DFT results

[HSE06+D3(BJ)] C₈H₆O₂ in No. 14: theoretical E_g^dir = 3.846 eV
[PET-MAD-S 1.6 (machine-learned potential)] Hg2Zn3S4Se in I-4m2: ΔH_f = -0.66 eV atom⁻¹
[revTPSS] CaO in Pm-3m: ΔH_f = -2.56 eV atom⁻¹; vs expt.: CaO (Fm-3m): formation enthalpy -635 kJ/mol (298 K, Kubaschewski thermochemical tables)
[GGA-PBEsol] HfSn₃S₇Se in No. 160: average electron effective mass = 0.41 m_0